{"formula": "Bi3 Cl3 Pb2 Sr2", "sg": "Cm, No. 8", "xc": "DFT (PBE)", "formation energy from the elements [eV/atom]": -1.1}
{"formula": "AgCrS2", "sg": "R3m", "case": "(11-20) surface, 5.2 Å film", "xc": "PET-OMat-S (machine-learned potential)", "specific surface energy [J m⁻²]": 0.6}
{"formula": "In2 S1 Se1", "sg": "P-3m1, No. 164", "case": "2D slab, number of layers: 3", "xc": "PET-OMat-S+D3(BJ) (machine-learned potential)", "cleavage energy [J m⁻²]": 0.3}
{"formula": "Ag1 Cu3 Ni2", "sg": "Amm2, No. 38", "xc": "DFT (PBE)", "remark": "doubtful: it includes the strain energy of another functional's geometry", "excess enthalpy over a mechanical mixture of I4/mmm NiCu2 and I4/mmm NiAg2 [meV atom⁻¹]": 39.84}
{"formula": "WC-type MoP", "xc": "r2SCAN+SOC", "DOS near EF (about ±0.2 eV) [states/eV per atom]": 0.374, "mean Fermi velocity ⟨vF⟩ [10⁵ m/s]": 6.359}
{"formula": "Al4 Cd1 Cu1 O8", "sg": "F-43m, No. 216", "xc": "PBE+U", "remark": "doubtful: the average over energy may be far from the value at the Fermi level itself, and can even change the other way", "DOS near EF (about ±0.4 eV) [states/eV per atom]": 0.225, "near-EF spin polarization [%]": -86.41}
{"formula": "Pt1 Se3 Te1 Ti1", "sg": "Cm, No. 8", "case": "2D slab, number of layers: 4", "xc": "optB86b-vdW", "calculated bandgap energy [eV]": 0.0}
{"formula": "NiAg", "case": "(110) film, about 8 Å thick", "xc": "DFT (PBEsol)", "work function φ [eV]": 4.8}
{"formula": "t-Te(0001) slab", "case": "10.0 Å thick", "xc": "DFT (PBEsol)", "specific surface energy [J m⁻²]": 0.5}
{"formula": "Ca2 Ge1 Pd3", "sg": "R-3m, No. 166", "case": "zirconium dopant on a calcium site, doped with 25% zirconium", "xc": "r2SCAN meta-GGA", "lattice parameter a [Å]": 5.531, "cell length c [Å]": 12.40, "⟨dNN⟩ (dopant site, 16-fold coordination) [Å]": 3.162, "volume change per atom [%]": -2.648}
{"formula": "Mn3 Nb1 P6 Ti2", "sg": "P-31m, No. 162", "xc": "revTPSS", "net magnetization [μ_B/atom]": 0.7}
{"formula": "C5 Ta4 Zr1(010) slab", "sg": "Immm, No. 71", "case": "9.0 Å thick", "xc": "DFT (PBE)", "mean nearest-neighbour distance [Å]": 2.166, "film thickness measured between the outermost atomic centers [Å]": 6.888, "shortest interatomic contact [Å]": 2.052}
{"formula": "S1 Se1 W1", "case": "neutral sulfur vacancy in a sheet, 36-atom supercell", "xc": "DFT (PBE)", "separation of the outermost nuclei along the surface normal [Å]": 3.373, "mean radial displacement of the defect's first coordination shell (positive outward) [Å]": -0.026, "greatest distance moved by any host atom [Å]": 0.096}
{"formula": "As4 K4 Ni1 Pd1", "sg": "C2/m, No. 12", "xc": "DFT (PBEsol)", "calculated bandgap energy [eV]": 0.2}
{"formula": "β-Ag2Te", "sg": "P21/c", "case": "(010) surface, 4.4 Å film", "xc": "DFT-LDA", "ionization potential (IP) [eV]": 4.5}
{"formula": "O6 Sr2 Ta1 Ti1", "sg": "Fm-3m, No. 225", "xc": "DFT (PBE)", "calculated bandgap energy [eV]": 0.0}
{"formula": "As1 Cd2 Cl1(11-20) slab", "sg": "P3m1, No. 156", "case": "9.0 Å thick", "xc": "HSE06 hybrid DFT", "ionization potential (IP) [eV]": 5.5}
{"formula": "Ce1 Te1(110) slab", "sg": "Pm-3m, No. 221", "case": "10.6 Å thick", "xc": "DFT-LDA", "DOS near EF (about ±0.2 eV) [states/eV per atom]": 4.261, "near-EF spin polarization [%]": 78.60, "largest local magnetic moment (spin contribution) [μB]": 1.128}
{"formula": "orthorhombic MgSiN2(010) slab", "sg": "Pna2_1, No. 33", "case": "16.2 Å thick", "xc": "HSE06@PBE", "calculated lowest direct bandgap [eV]": 4.598, "experimental value": "MgSiN2 (Pna21): smallest direct gap 6.35 eV (film, optical transmittance)"}
{"formula": "hexagonal ZnS(10-10) slab", "case": "13.1 Å thick", "xc": "WC", "CBM depth below vacuum [eV]": 3.6, "experimental value": "ZnS (phase not stated): electron affinity 3.9 eV (300 K)"}
{"formula": "Hf1 N5 Zr4", "sg": "C2/m, No. 12", "case": "neutral zirconium vacancy (site 1 of 2), 30-atom supercell", "xc": "rev-vdW-DF2", "DOS near EF (about ±0.4 eV) [states/eV per atom]": 0.253}
{"formula": "Lu1 O7 Sc1 Si2", "sg": "C2, No. 5", "case": "phosphorus dopant on an oxygen site (site 3 of 4), 1 out of 21", "xc": "DFT (PBEsol)", "lattice parameter a [Å]": 6.755, "lattice parameter b [Å]": 8.701, "cell length c [Å]": 4.750, "⟨dNN⟩ (dopant site, 2-fold coordination) [Å]": 2.172, "volume change per atom [%]": 3.253}
{"formula": "Cr1 Mo2(110) slab", "sg": "I4/mmm, No. 139", "case": "10.9 Å thick", "xc": "r2SCAN meta-GGA", "remark": "doubtful: it includes the strain energy of another functional's geometry", "specific surface energy [J m⁻²]": 3.0}
{"formula": "CdCl2-type NiCl2", "sg": "R-3m", "xc": "rev-vdW-DF2", "calculated bandgap energy [eV]": 0.8, "experimental value": "band gap 4.7 eV (single crystal, 100 K, photoconductivity)"}
{"formula": "Mo1 S4 W1", "sg": "Cm, No. 8", "xc": "DFT (PBE)", "remark": "doubtful: it includes the strain energy of another functional's geometry", "formation energy from the elements [eV/atom]": -0.9}
{"formula": "half-Heusler LuAuSn(110) slab", "case": "11.8 Å thick", "xc": "r2SCAN meta-GGA", "remark": "doubtful: it includes the strain energy of another functional's geometry", "specific surface energy [J m⁻²]": 1.4}
{"formula": "B1 N1", "sg": "P-6m2, No. 187", "case": "carbon dopant on a nitrogen site (site 1 of 2), 1 out of 18", "xc": "rev-vdW-DF2", "calculated largest energy gap near the Fermi level [eV]": 3.111, "calculated ε(lowest unoccupied) − ε(highest occupied) [eV]": 0.331, "experimental value": "undoped B1 N1 (P-6m2): optical gap 6.04 eV (deep-UV cryogenic micro-photoluminescence of the exciton)"}
{"formula": "Na1 P1 Sn1(11-20) slab", "sg": "P6_3mc, No. 186", "case": "7.7 Å thick", "xc": "DFT-LDA", "ionization potential (IP) [eV]": 3.9}
{"formula": "Ge1 Mg1 O6 Sn1 Zn1", "sg": "R3, No. 146", "xc": "rigid-ion Morse (force field)", "excess enthalpy over a mechanical mixture of R3 MgZnSn2O6 and R3 MgZnGe2O6 [meV atom⁻¹]": 11.28}
{"formula": "D03 Fe3Ga(110) slab", "case": "4.0 Å thick", "xc": "DFT (PBEsol)", "mean nearest-neighbour distance [Å]": 2.403, "film thickness measured between the outermost atomic centers [Å]": 2.732, "shortest interatomic contact [Å]": 2.367}
{"formula": "O2 Si1", "sg": "P-1, No. 2", "case": "neutral silicon vacancy (site 1 of 2), 36-atom supercell", "xc": "DFT (PBEsol)", "total spin magnetic moment of the cell [μB]": 4}
{"formula": "cotunnite SrF2(001) slab", "case": "14.8 Å thick", "xc": "PET-MAD-S 1.6 (machine-learned potential)", "specific surface energy [J m⁻²]": 0.6, "experimental value": "SrF2 (fluorite, Fm-3m): surface energy 0.42 J/m² (controlled cleavage)"}